When Na2S6Sn2Zn (Fdd2) is measured, the band gap is 2.71 eV (orthorhombic). HSEsol gives Na2S6Sn2Zn (Fdd2) a calculated electronic band gap of 2.84 eV.

revPBE predicts that Zn3P2S8 (P-4n2) has a formation energy of -0.42 eV per atom.

In experiments on ZnS (F-43m), the volume is 20.51 Å³/atom (diffraction). MACE-MPA-0 (a learned potential that was trained on PBE), at its own relaxed structure and not DFT's gives zinc-blende ZnS (F-43m) a cell volume per atom of 20.2 A^3/atom.

HSEsol predicts that B3Ca4GdO10 (Cm) has a calculated smallest direct gap of 6.12 eV.